formula	space group	system	method	remark	result	experiment
Pt3AuBi8	R-3	-	PET-MAD-S 1.6 (machine-learned potential)	-	elastic modulus C44 29.57 GPa; Poisson's ratio (Voigt–Reuss–Hill average) 0.348; polycrystalline longitudinal sound velocity 3.055 km s⁻¹; polycrystalline shear wave velocity 1.476 km s⁻¹; elastic Debye temperature θD 165.9 K	-
C4H12Br4FeP	F-43m	+1% biaxial strain in the (001) plane	SevenNet-l3i5+D3(BJ) (machine-learned potential)	-	energy difference ΔE with respect to the unstrained lattice 0.130 meV per atom; average in-plane stress (σxx + σyy)/2 (tensile > 0) 0.141 GPa	-
TiNb3S4Se4	P3m1	at 1.5 GPa	PBEsol+DMFT	-	maximum PM-phase persistent d-shell moment 0.265 Bohr magnetons; max. d-shell μ_inst 1.702 Bohr magnetons; mass enhancement factor 1.179	-
SrS	Pm-3m	at 4.5 GPa	r²SCAN	-	V/N 22.7 Å³ per atom	SrS (Fm-3m) at ambient pressure: volume = 27.14 Å³/atom (diffraction)
Cd4ZnHgS6	P1	-	r²SCAN	-	conduction-band effective mass 0.14 mₑ	-
V2Ti2O7	Fd-3m	on the lattice of Al2Ti2O7	HSE06	-	magnetic moment 0.36 μB/atom	-
La2V2C3	C2/m	-	GAM	-	V/N 16.2 Å³ per atom	-
Tl2Te	P-3m1	+3% biaxial strain in the (0001) plane	MACE-MPA-0 (machine-learned potential)	-	energy difference ΔE with respect to the unstrained lattice 3.807 meV per atom; average in-plane stress (σxx + σyy)/2 (tensile > 0) 0.532 GPa	-
WRu8	I4/mmm	-	PBEsol+DMFT	-	theoretical VBM–CBM gap 0.00 eV	-
SrLaInO4	I4mm	-	PBEsol	-	directional harmonic mean hole mass ⟨1/mh*⟩⁻¹ 0.699 mₑ	-
TaV6	I4/mmm	-	PBEsol	-	elastic modulus C33 282.3 GPa; elastic modulus C44 25.36 GPa; Poisson's ratio (Voigt–Reuss–Hill average) 0.411; polycrystalline longitudinal sound velocity 5.414 km s⁻¹; polycrystalline shear wave velocity 2.104 km s⁻¹; elastic Debye temperature θD 297.1 K	-
Sn8TeO7	Cm	-	SOGGA	doubtful: it includes the strain energy of another functional's geometry	formation energy from the elements -1.07 eV per atom	-
SnSiS2Se2	C2/m	-	r2SCAN+D3(BJ)	-	V/N 22.7 Å³ per atom	-
AuRhO2	R-3m	+5.4% shear strain between [1-100] and [0001]	PBEsol+DMFT	-	maximum PM-phase persistent d-shell moment 0.000 Bohr magnetons; max. d-shell μ_inst 1.009 Bohr magnetons	-
TiS5	Cmcm	-	MACE-MPA-0+D3(BJ) (machine-learned potential)	-	lowest optical-branch frequency at the BZ center (negative for an imaginary mode) -65.89 cm-1	-
Ni3In	P63/mmc	-	LDA	-	N(E) within ~0.2 eV of EF 1.263 states/eV per atom; spin polarization near EF -23.43 %; max. atomic spin moment ms 0.126 Bohr magnetons	-
Mg5CoS6	C2/m	-	PET-OMat-S (machine-learned potential)	-	bulk modulus 69 GPa	-
Nb3Ti2Se7Te3	P3m1	-	vdW-DF2	doubtful: it includes the strain energy of another functional's geometry	formation energy from the elements -0.71 eV per atom	-
Zr4SnC2Se	P-6m2	-2.25% biaxial strain in the (0001) plane, other dimensions held	HSE06	-	theoretical VBM–CBM gap 0.00 eV	-
RbNa2AgO2	I4/mmm	on the lattice of CsNa2AgO2	PBEsol	-	elastic modulus C33 33.19 GPa; elastic modulus C44 2.57 GPa; Poisson's ratio (Voigt–Reuss–Hill average) 0.376	-
Ca2In	P-62m	-	r2SCAN+SOC	-	V/N 33.0 Å³ per atom	Ca2In (Pnma): volume = 32.53 Å³/atom (diffraction)
PbHgSeTe	P2/m	-	PET-OMat-S (machine-learned potential)	-	lowest optical-branch frequency at the BZ center (negative for an imaginary mode) -47.80 cm-1	-
Ta3B4	Immm	+0.75% uniaxial strain along [001]	r²SCAN	-	a-axis lattice constant 3.133 Å; unit-cell parameter b 3.281 Å; lattice parameter c 14.13 Å; ρ_calc 13.40 g/cc; average nearest-neighbor distance ⟨dNN⟩ 2.071 Å; shortest bond length from B to its first coordination sphere 1.815 Å	Ta3B4 (Immm): a = 3.133 Å (on the paper's own axes); unstrained Ta3B4 (Immm): density = 13.6 g/cm³ (given as specific gravity)
CuSnZn2O4	Pmm2	-	WC	-	N(E) within ~0.2 eV of EF 0.588 states/eV per atom	-